{"formula": "GST-225 (110) surface", "sg": "P-1, no. 2", "case": "10.1 Å thin film", "xc": "HSE06", "remark": "doubtful: the step to a band edge, which was taken from another method's bands, may not hold here", "CBM depth below vacuum [eV]": 4.42}
{"formula": "KHS", "sg": "P21/m", "case": "(010) surface, 7.3 Å film", "xc": "PBEsol", "CBM depth below vacuum [eV]": 1.74}
{"formula": "Sc2In2AlN5 (010) surface", "sg": "Imm2, no. 44", "case": "4.5 Å thin film", "xc": "optB88-vdW", "CBM depth below vacuum [eV]": 3.51}
{"formula": "GeSiAs2O", "sg": "Cc", "case": "(010) surface, 12.7 Å film", "xc": "PBEsol", "CBM depth below vacuum [eV]": 4.38}
{"formula": "WMo3O12", "sg": "Amm2, no. 38", "case": "2D sheet, number of layers: 1", "xc": "rev-vdW-DF2", "remark": "doubtful", "CBM depth below vacuum [eV]": 8.19}
{"formula": "α-germanium monoselenide", "case": "2D sheet, N = 3 layers", "xc": "r2SCAN", "CBM depth below vacuum [eV]": 3.62, "expt.": "GeSe (Pnma): electron affinity 4.27 eV (ionisation energy less the band gap)"}
{"formula": "antimony(III) selenide", "sg": "Pnma, no. 62", "case": "2D sheet, number of layers: 1", "xc": "PBE+D3(BJ)", "CBM depth below vacuum [eV]": 4.36, "expt.": "Sb2Se3 (Pnma): electron affinity 4.15 eV"}
{"formula": "LiInAsCl (11-20) surface", "sg": "R3m, no. 160", "case": "6.3 Å thin film", "xc": "HSE06@PBE", "CBM depth below vacuum [eV]": 3.74}
{"formula": "CdZnTe2 (110) surface", "sg": "I-42d, no. 122", "case": "8.9 Å thin film", "xc": "PBE", "CBM depth below vacuum [eV]": 3.68}
{"formula": "Ge2Sb4Se3Te5", "sg": "Cm, no. 8", "case": "2D sheet, number of layers: 1", "xc": "rev-vdW-DF2", "remark": "doubtful", "CBM depth below vacuum [eV]": 5.36}
{"formula": "Ga4AlAs5 (100) surface", "sg": "I-4, no. 82", "case": "13.5 Å thin film", "xc": "PBEsol", "CBM depth below vacuum [eV]": 3.57}
{"formula": "rock-salt lanthanum arsenide (001) surface", "sg": "Fm-3m, no. 225", "case": "9.3 Å thin film", "xc": "r2SCAN", "CBM depth below vacuum [eV]": 3.64}
{"formula": "Sn2GeS2Se4", "sg": "Cm", "case": "sheet, 2 layers", "xc": "PBE+D3(BJ)", "remark": "doubtful", "CBM depth below vacuum [eV]": 5.35}
{"formula": "Zn5Se4Te (100) surface", "sg": "I-4m2, no. 119", "case": "6.2 Å thin film", "xc": "PBE", "CBM depth below vacuum [eV]": 3.79}
{"formula": "Ga6AsP2Sb3 (10-10) surface", "sg": "P31m, no. 157", "case": "6.2 Å thin film", "xc": "r2SCAN", "CBM depth below vacuum [eV]": 4.57}
{"formula": "WMoTe4", "sg": "Cm", "case": "sheet, 2 layers", "xc": "PBE+D3(BJ)", "remark": "doubtful", "CBM depth below vacuum [eV]": 3.74}
{"formula": "wurtzite SiGe (10-10) surface", "sg": "P63mc, no. 186", "case": "10.3 Å slab, dangling bonds saturated with H", "xc": "r2SCAN", "CBM depth below vacuum [eV]": 3.51}
{"formula": "bismuth(III) telluride", "sg": "R-3m, no. 166", "case": "2D sheet, N = 2 layers", "xc": "HSE06@PBE", "CBM depth below vacuum [eV]": 4.24, "expt.": "Bi2Te3 (R-3m): electron affinity 5.2 eV"}
{"formula": "PbSnO2", "sg": "P4mm, no. 99", "case": "2D sheet, N = 2 layers", "xc": "rev-vdW-DF2", "remark": "doubtful", "CBM depth below vacuum [eV]": 4.52}
{"formula": "scandium tantalate (100) surface", "sg": "I-4m2, no. 119", "case": "5.9 Å thin film", "xc": "PBE", "CBM depth below vacuum [eV]": 4.21}
{"formula": "InAlPSb (11-20) surface", "sg": "R3m, no. 160", "case": "6.3 Å thin film", "xc": "r2SCAN", "CBM depth below vacuum [eV]": 4.87}
{"formula": "AlBAs2 (11-20) surface", "sg": "R3m, no. 160", "case": "16.4 Å thin film", "xc": "LAK", "CBM depth below vacuum [eV]": 4.29}
{"formula": "diaspore (HAlO2)", "case": "(110) facet, 6.9 Å thin film", "xc": "PBEsol", "CBM depth below vacuum [eV]": 2.87}
{"formula": "cubic BAs", "sg": "F-43m", "case": "(110) surface, 10.1 Å film", "xc": "PBEsol+D3", "CBM depth below vacuum [eV]": 4.66}